We ran PET-OMat-S (machine-learned potential) on ordered CdTe0.5S0.5 in P-4m2 and found that its V/N is 31.0 Å³ per atom.
When YGaP2 in P3m1 is calculated with PBEsol, the V/N is 25.1 Å³ per atom.
When hafnium silicate in F-43m (-0.8% (001) biaxial strain) is calculated with PBE, the V/N is 23.3 Å³ per atom. Experiment gives unstrained HfSiO4 (I41/amd) a volume of 10.73 Å³/atom (diffraction).
When In2GaAlAs4 in Pmm2 is calculated with PET-MAD-S 1.6 (machine-learned potential), the V/N is 25.5 Å³ per atom.